| crystal | symmetry | case | theory | remark | result | expt. |
|---|---|---|---|---|---|---|
| Mg2C | Fm-3m | +2.25% biaxial strain in the (110) plane | r²SCAN | - | lowest zone-centre optic mode frequency (negative when imaginary) 351.2 1/cm; average high-frequency dielectric constant 8.054; n∞ (orientational average) 2.838 | - |
| SnPbGe4 | Imm2 | - | LDA | - | cell volume per atom 27.0 Å^3/atom | - |
| BaSrTa4O12 | P2/m | - | PBEsol | - | heat of formation -3.07 eV per atom | - |
| As2Te5 | Fdd2, #43 | - | r²SCAN | doubtful: it relaxed to a cell whose proportions differ from the given one's by over 8% | average high-frequency dielectric constant 7.400; n∞ (orientational average) 2.720 | - |
| Ti4RuAlN2 | P-6m2, #187 | - | r²SCAN | - | cell volume per atom 12.6 Å^3/atom | - |
| LaZnSi | P-6m2 | - | HSE06 | - | D(E) averaged from about 0.4 eV below to about 0.4 eV above EF 0.515 states/eV per atom | - |
| Ge3SeTe2 | Immm, #71 | - | rSCAN | doubtful: it includes the strain energy of another functional's geometry | heat of formation -0.02 eV per atom | - |
| YAu2Zn3 | P6/mmm, #191 | - | HISS | - | cell volume per atom 18.0 Å^3/atom | - |
| CuCdAlS3 | Cm, #8 | - | MACE-MPA-0 (machine-learned potential) | - | heat of formation -0.73 eV per atom | - |
| GaAsO3 | R3m, #160 | - | r²SCAN | without LO-TO splitting | highest-frequency Γ mode without LO–TO splitting 773 1/cm | - |
| Mg4S2SeTe | Cm | - | r²SCAN | - | θD^el 274.1 K | - |
| FeCu4S4 | I-42m, #121 | - | r²SCAN | without LO-TO splitting | highest-frequency Γ mode without LO–TO splitting 371 1/cm | - |
| GaS | Pnnm, #58 | +1% uniaxial strain along [100] | r²SCAN | - | cell volume per atom 22.9 Å^3/atom | unstrained GaS (P63/mmc): volume 21.57 Å³/atom (diffraction) |
| Ti2HgIBr3 | Cm, #8 | - | rVV10 | doubtful: it includes the strain energy of another functional's geometry | heat of formation -1.05 eV per atom | - |
| B4P3Sb | P3m1, #156 | +1% uniaxial strain along [1-100], other dimensions held | HSE12s | - | computed bandgap 0.43 eV | - |
| BaSrHf2O6 | R3, #146 | at 2.5 GPa | optB88-vdW | - | cell volume per atom 15.3 Å^3/atom | - |
| Al4PAs3 | P3m1, #156 | - | PBEsol | - | polycrystalline transverse sound velocity 3.409 km s⁻¹; θD^el 402.1 K | - |
| MgCd3Te4 | Amm2, #38 | - | r²SCAN | - | cell volume per atom 34.9 Å^3/atom | - |
| LaAgAlSi2 | I4mm | - | r²SCAN | - | cell volume per atom 20.1 Å^3/atom | - |
| W3RhAl4 | Cmmm, #65 | - | LDA | - | cell volume per atom 14.4 Å^3/atom | - |
| V2GeN | P63/mmc | - | MS-PBEl | - | D(E) averaged from about 0.2 eV below to about 0.2 eV above EF 0.826 states/eV per atom | - |
| LaTaAs2 | R-3m | - | MACE-MPA-0 (machine-learned potential) | - | Voigt–Reuss–Hill shear modulus 49.86 GPa; Young's modulus (Voigt–Reuss–Hill average) 126.9 GPa; elastic modulus C11 146.2 GPa; elastic modulus C12 46.81 GPa; elastic modulus C13 77.40 GPa; elastic modulus C33 148.4 GPa | - |
| KNa5O2S | Cm, #8 | - | LDA | - | mixing enthalpy with respect to P-31m K6O2S and P-31m Na6O2S -5.717 meV atom⁻¹ | - |
| HfS3 | P21/m, #11 | - | LDA+U | - | cell volume per atom 19.2 Å^3/atom | - |
| RaB2H6 | R3m, #160 | - | DD-RSH-CAM | - | computed bandgap 6.36 eV | - |
| Sr2CaPbTe4 | P2/m, #10 | +0.5% uniaxial strain along [001] | PBEsol | - | lowest zone-centre optic mode frequency (negative when imaginary) 39.47 1/cm; average high-frequency dielectric constant 8.149; n∞ (orientational average) 2.855 | - |
| Ba2ZnCu | P4/mmm | - | PET-MAD-S 1.6 (machine-learned potential) | - | Voigt–Reuss–Hill shear modulus 13.83 GPa; Young's modulus (Voigt–Reuss–Hill average) 35.05 GPa; elastic modulus C11 41.67 GPa; elastic modulus C12 17.45 GPa; elastic modulus C13 16.19 GPa; elastic modulus C33 43.02 GPa | - |
| Cu2GaGe3 | P-4m2, #115 | - | r²SCAN | - | D(E) averaged from about 0.2 eV below to about 0.2 eV above EF 0.242 states/eV per atom; intraband plasma frequency ωp (isotropic average) 7.459 eV; intraband plasma energy for polarisation parallel to the basal plane 7.366 eV; intraband plasma energy for polarisation parallel to the c axis 7.641 eV; bulk resistivity × MFP, directional mean 9.550 10⁻¹⁶ Ω m²; (ρλ)_ab 9.506 10⁻¹⁶ Ω m² | - |
| Al5PSb4 | I-4, #82 | +2.4% biaxial strain in the (001) plane | r²SCAN | - | a-axis length 9.763 Å; c-axis length 5.895 Å; density 3.859 g/cc; ⟨dNN⟩ 2.553 Å; shortest Al–neighbor distance in the first coordination shell 2.426 Å; longest center-to-vertex distance in the Al coordination polyhedron 2.703 Å | - |
| TeSbBr | P3m1, #156 | - | LDA | - | heat of formation -0.50 eV per atom | - |
| CaAuF5 | P-1, #2 | -1% biaxial strain in the (001) plane | r²SCAN | doubtful: two programs disagree under PBEsol | b-axis lattice constant 5.033 Å | - |
| Ti3AuN2 | P63/mmc | - | PBEsol | - | D(E) averaged from about 0.4 eV below to about 0.4 eV above EF 0.573 states/eV per atom; Voigt–Reuss–Hill shear modulus 94.66 GPa; Young's modulus (Voigt–Reuss–Hill average) 247.8 GPa; elastic modulus C11 352.4 GPa; elastic modulus C12 127.6 GPa; elastic modulus C13 162.5 GPa | - |